Calculated properties

| compound | theory | atomic volume [Å3/atom] | experimental value |
|---|---|---|---|
| perovskite lanthanum scandate | r2SCAN+D4 | 13 | volume = 13.31 Å³/atom (diffraction) |